Computed values

When SnBaS₂ (P2₁/c, No. 14) is calculated with AM05, the mean atomic volume is 28.9 Å³/atom. As measured, SnBaS2 (P21/c) has a volume of 28.57 Å³/atom (diffraction).